La₂Fe₂O₇ [Fd-3m] was studied in r2SCAN+U, where its ε1 at 633 nm equals 4.3 and its ε″(633 nm) equals 2.1. TaPt₉Sn₂ [P4/mmm] was studied in DFT-r2SCAN, where its plasma frequency equals 2.31 eV, its root-mean-square Fermi velocity equals 3.34 ×10⁵ m/s, its λ × ρ0 equals 32.5 ×10⁻¹⁶ Ω m², its minimum plasma frequency equals 1.99 eV, its maximum plasma energy ħω_p equals 2.45 eV and its ρ × λ (best axis) equals 29.9 ×10⁻¹⁶ Ω m². Y2TaPt4Si3 [P-4m2] was studied in DFT-r2SCAN, where its enthalpy of formation equals -1.08 eV/atom. Within r2SCAN+U, MnF2 [Pa-3] is found to have a mean atomic volume of 12.0 Å³/atom. Experiment gives MnF2 (P42/mnm) a volume of 13.11 Å³/atom (diffraction). Ba₃ThF₁₀ [Cmcm] was studied in r2SCAN shifted to the HSE06 gap, where its na(589 nm) equals 1.55, its index of refraction along b at a wavelength of 589 nm equals 1.54 and its refractive index nc at 589 nm equals 1.56. RuH₂Cl₆ [C2/c] was studied in r2SCAN+rVV10, where its mean atomic volume equals 21.6 Å³/atom. YAu₂Si₂ [P4/nmm] was studied in DFT-r2SCAN, where its Y 4d contribution to N(EF) in states per eV per Y atom equals 0.43, its Au 5d contribution to N(EF) in states per eV per Au atom equals 0.098 and its Si 3p contribution to N(EF) in states per eV per Si atom equals 0.27. Within DFT-r2SCAN, MgScGaO₄ [Imma] is found to have a band gap pressure coefficient of 28.4 meV/GPa, a calculated volume deformation potential of the band gap aV of -5.13 eV, a calculated slope of the minimum direct gap vs. ln(V/V0) of -5.13 eV and a bulk modulus −V(∂P/∂V) of 181 GPa. Nb6Mo5Cr [Immm] was studied in DFT-r2SCAN, where its plasma frequency equals 4.58 eV, its root-mean-square Fermi velocity equals 4.62 ×10⁵ m/s, its λ × ρ0 equals 11.9 ×10⁻¹⁶ Ω m², its minimum plasma frequency equals 4.28 eV, its maximum plasma energy ħω_p equals 4.83 eV and its ρ × λ (best axis) equals 10.8 ×10⁻¹⁶ Ω m². Ti5BSb3 [P63/mcm] was studied in DFT-r2SCAN, where its ratio of absorption cross-section to particle volume for a small sphere suspended in water at wavelengths of 400 to 700 nm equals 13 μm²/μm³ and its ratio of absorption cross-section to particle volume for a small sphere suspended in water at wavelengths of 700 to 1350 nm equals 5.5 μm²/μm³. Sc₄InGeN₂ [P-6m2] was studied in DFT-r2SCAN, where its absolute value of eQV_zz/h at the germanium nucleus equals 113 MHz, its highest zero-field quadrupole resonance frequency of the Ge nuclei equals 18.8 MHz, its Vzz(N) equals 0.24 ×10²¹ V/m², its asymmetry parameter of the electric field gradient at N equals 0.00, its absolute value of eQV_zz/h at the nitrogen nucleus equals 0.119 MHz and its highest zero-field quadrupole resonance frequency of the N nuclei equals 0.089 MHz. Within DFT-r2SCAN, Ca₃RuN₃ [Cmcm] is found to have a Weiss constant θ of -122 K.